- AuAg4 (Immm): r2SCAN meta-GGA electronic density of states near the Fermi level (within about 0.2 eV) 0.237 states/eV per atom
- Sr₂PtH₄ (I4/mmm), (001) in-plane biaxial strain of -2%: LDA+SOC (remark: without LO-TO splitting) highest optical phonon frequency at Γ 2000 cm-1
- Li₂O (lithium oxide) (Pnma), uniaxial strain ε = +1.6% along [100]: PET-OMAD-S (machine-learned potential) volume per atom 7.7 A^3/atom; vs experiment: unstrained Li2O (Fm-3m): volume = 8.18 Å³/atom (diffraction)
- RbHS (rubidium hydrosulfide) (Cmcm), (001) in-plane biaxial strain of +1%: r2SCAN meta-GGA ε(0) 5.8
- HfCu (P4/nmm), cell parameters taken from HfPd: SOGGA min. optical phonon freq. at Γ (imag. as negative) 111.6 cm-1
- AuSe₂ (P6₃/mmc): r2SCAN meta-GGA electronic density of states near the Fermi level (within about 0.2 eV) 0.548 states/eV per atom, Drude ħω_p (rms average over x, y and z) 4.362 eV, intraband plasma frequency ω_p (E ∥ ab) 3.755 eV, c-axis Drude plasma frequency 5.375 eV, direction-averaged resistivity scaling figure of merit (ρ_0λ) 15.54 10⁻¹⁶ Ω m², (ρλ)_ab 20.50 10⁻¹⁶ Ω m²
- zinc-blende GaSb (F-43m), +3.6% shear strain between [001] and [110]: r2SCAN meta-GGA strain energy E_s 5.065 meV/atom, τ 1.562 GPa
- GdGa₃O₆ (R3), uniaxial strain ε = -2.4% along [0001]: DFT (PBEsol) volume per atom 10.6 A^3/atom